Calculated properties

## MnMoCo₆Ga₄ intermetallic (I4/mmm, No. 139)
DFT-PBEsol results
formation energy per atom: -0.21 eV/atom

## MgFe3O4 (Pm-3m), spins up-up-down
DFT-PBEsol results
mean NN distance: 2.122 Å

## AsMnNaO₄ (I4̄, No. 82), spins 120° spiral
DFT-PBEsol results
mean NN distance: 1.849 Å

## Al₃InN₂P₂ (Cmm2, No. 35), on the lattice of InAl3N2As2
hybrid DFT (HSE06) results
density of states N(E) averaged over approximately EF ± 0.2 eV: 0.137 states/eV per atom

## triiron aluminide (Fe₃Al) (I4/mmm, No. 139)
DFT (r2SCAN) results
density of states N(E) averaged over approximately EF ± 0.2 eV: 0.767 states/eV per atom
spin polarization near EF: -50.18 %
largest on-site spin moment: 2.553 Bohr magnetons
measured: Fe3Al (phase not stated): ordered moment = 1.5 μB (for Fe, Fe A site, ordered alloy)

## C₄H₇I₂NS₂ (Cc, No. 9), at 10 GPa
r²SCAN+D3(BJ) results
computed band gap Eg: 2.38 eV

## ordered Si₀.₅Ge₀.₃Sn₀.₂ (Cm, No. 8), -0.75% uniaxial strain along [001]
SevenNet-0 (machine-learned potential) results
strain energy per atom: 0.273 meV/atom
uniaxial stress (+ tensile, − compressive): -0.479 GPa

## CsKMg₄Na₂P₄ (I4mm, No. 107)
DFT (r2SCAN) results
atomic volume: 25.6 Å³ per atom

## hafnium zirconium vanadium nitride (HfZrVN₂) (Cm, No. 8)
MACE-MPA-0 (machine-learned potential) results
remark: without LO-TO splitting
highest optical phonon frequency at Γ: 572 cm^-1

## C₄H₁₂Si (Pnma, No. 62), at 8 GPa
r²SCAN+D4 results
average electron effective mass: 0.58 m_0

## CuFPbSe (P4/nmm, No. 129)
optB88-vdW results
computed direct band gap: 1.243 eV

## Li2RhGa (F-43m)
DFT (r2SCAN) results
density of states N(E) averaged over approximately EF ± 0.2 eV: 0.314 states/eV per atom
⟨vF⟩: 8.201 10⁵ m/s

## silver titanium telluride (Ag₄TiTe₄) (I4̄2m, No. 121)
PET-OMat-S (machine-learned potential) results
incompressibility: 34 GPa

## Fe₉Al₈In₄ intermetallic (P1, No. 1), +0.75% biaxial strain in the (100) plane
SevenNet-l3i5 (machine-learned potential) results
atomic volume: 15.1 Å³ per atom

## CuAl2-type iron digermanide
PBEsol+SOC results
density of states N(E) averaged over approximately EF ± 0.2 eV: 0.500 states/eV per atom
largest on-site spin moment: 1.337 Bohr magnetons
magnitude of the largest atomic orbital magnetic moment: 0.022 Bohr magnetons
measured: ordered moment = 1.2 μB (for Fe)

## MgLa3N (Pmmm), -2% biaxial strain in the (010) plane
hybrid DFT (HSE06) results
computed band gap Eg: 0.00 eV

## CoPt7 (I4/mmm), +1.6% biaxial strain in the (001) plane
SOGGA results
net magnetization: 0.45 μ_B/atom

## caesium uranate (Cs₂UO₄) (Cmmm, No. 65)
DFT (r2SCAN) results
mh* (harmonic average over directions): 2.464 m_0

## AsITe (P2₁/m, No. 11)
r²SCAN+D3(BJ) results
atomic volume: 32.9 Å³ per atom

## Li2CuAsS4 (I-42m)
DFT (r2SCAN) results
average electron effective mass: 0.44 m_0

## C₈H₇NS₂ (P2₁, No. 4)
r²SCAN+D4 results
mh* (harmonic average over directions): 3.949 m_0

## GeHf₃O₈ (I4̄2m, No. 121)
hybrid DFT (HSE06) results
incompressibility: 229 GPa

## pyrite-type palladium diselenide, +5.4% shear strain between [110] and [001]
DFT (r2SCAN) results
strain energy per atom: 5.247 meV/atom
shear stress: 1.435 GPa

## Pt₂Ga₅ intermetallic (R3̄m, No. 166)
DFT-PBEsol results
atomic volume: 17.6 Å³ per atom

## chalcopyrite CuAlS2 (I-42d), -0.5% biaxial strain in the (001) plane
hybrid DFT (HSE06) results
average electron effective mass: 0.23 m_0
measured: unstrained CuAlS2 (I-42d): electron mass = 0.12 m_e (single crystal, exciton reflectivity analysis)

## purple plague (gold dialuminide), +1% biaxial strain in the (111) plane
DFT (r2SCAN) results
computed band gap Eg: 0.00 eV
measured: unstrained AuAl2 (Fm-3m): band gap = 0 eV (a metal, no gap)

## RhLiZnGa intermetallic (Pm, No. 6), +1.5% uniaxial strain along [001]
MACE-MPA-0 (machine-learned potential) results
strain energy per atom: 1.196 meV/atom
uniaxial stress (+ tensile, − compressive): 1.770 GPa

## PtPd2Ni6 (C2/m), on the lattice of PtPd2Cu6
hybrid DFT (HSE06) results
computed band gap Eg: 0.00 eV

## NiAs-type scandium monotelluride, -1.6% uniaxial strain along [11-20]
MS1 results
density of states N(E) averaged over approximately EF ± 0.2 eV: 0.731 states/eV per atom
⟨vF⟩: 3.336 10⁵ m/s
strain energy per atom: 0.976 meV/atom
uniaxial stress (+ tensile, − compressive): -0.982 GPa

## GaAl4PAs4 (R3m)
SCAN results
mh* (harmonic average over directions): 0.246 m_0

## TiV₃Mn₄ intermetallic (Pmmm, No. 47)
DFT-PBEsol results
atomic volume: 11.7 Å³ per atom

## Mo2W5 (R-3m)
PET-MAD-S 1.6 (machine-learned potential) results
remark: without LO-TO splitting
highest optical phonon frequency at Γ: 208 cm^-1